{"compound": "IrCu intermetallic", "space_group": "Cmmm", "system": "fixed CoCu cell", "method": "r2SCAN+rVV10", "computed band gap [eV]": 0.00}
{"compound": "rutile MgF2", "system": "+0.5% (001) biaxial strain", "method": "DFT (LDA)", "volume [Å³ per atom]": 10.8, "observed": "unstrained MgF2 (P42/mnm): volume = 10.73 Å³/atom (diffraction)"}
{"compound": "KScO2 (potassium scandium oxide)", "space_group": "R-3m", "system": "+3% uniaxial deformation along [1-100]", "method": "DFT (LDA)", "volume [Å³ per atom]": 13.2}
{"compound": "ordered W0.5Mo0.5Te0.5Se1.5", "space_group": "P1", "system": "-1% uniaxial deformation along [001]", "method": "rVV10", "remark": "doubtful: it relaxed to a cell whose proportions differ from the given one's by over 8%", "mean electron effective mass [electron masses]": 0.58}
{"compound": "Hf9Mn8Ni3", "space_group": "I4/m", "method": "DFT-PBE", "lattice constant a [Å]": 9.862, "lattice constant c [Å]": 6.344}
{"compound": "Sc2ZnO4 (scandium zinc oxide)", "space_group": "R3m", "method": "SevenNet-l3i5 (machine-learned potential)", "bulk modulus [GPa]": 149}
{"compound": "Fe3Co intermetallic", "space_group": "Pm-3m", "method": "DFT-PBEsol", "remark": "doubtful", "density [g/cm³]": 9.554, "mean distance to the nearest neighbour [Å]": 2.405, "lattice constant a [Å]": 3.402, "mean distance from the Co site to its 12 nearest neighbours [Å]": 2.405}
{"compound": "KSrHfBiO6", "space_group": "F-43m", "system": "+0.75% biaxial strain in the (001) plane", "method": "HSE06@PBE", "computed band gap [eV]": 3.23}
{"compound": "Bi2TeO6", "space_group": "Cmce", "method": "MACE-MPA-0 (machine-learned potential)", "volume [Å³ per atom]": 14.2}
{"compound": "Cs2ZrPCl", "space_group": "P-6m2", "method": "revTPSS", "density of states within about 0.2 eV of the Fermi level [states/eV per atom]": 1.035}
{"compound": "ordered Hf0.5Ti0.5Si", "space_group": "Pmc2_1", "system": "+1.5% (001) biaxial strain", "method": "DFT (LDA)", "density of states within about 0.2 eV of the Fermi level [states/eV per atom]": 0.291}
{"compound": "cubic PbTiO3", "space_group": "Pm-3m", "method": "r2SCAN+rVV10", "computed band gap [eV]": 1.92}
{"compound": "WMo2Si6 (tungsten molybdenum silicide)", "space_group": "C222", "system": "-0.75% (010) biaxial strain", "method": "HSEsol", "computed smallest direct gap [eV]": 1.088}
{"compound": "BaSr2O3 (barium strontium oxide)", "space_group": "P-3m1", "system": "-2% uniaxial deformation along [0001]", "method": "DFT-PBEsol", "lowest optical phonon at the zone centre (negative if imaginary) [cm⁻¹]": 69.76}
{"compound": "NbSiC2", "space_group": "P6_3mc", "method": "DFT-r2SCAN", "remark": "without LO-TO splitting", "highest zone-center phonon frequency [cm⁻¹]": 715}
{"compound": "ordered Hg0.5Zn0.5S0.5Se0.5", "space_group": "P3m1", "method": "DFT-PBEsol", "bulk modulus [GPa]": 62}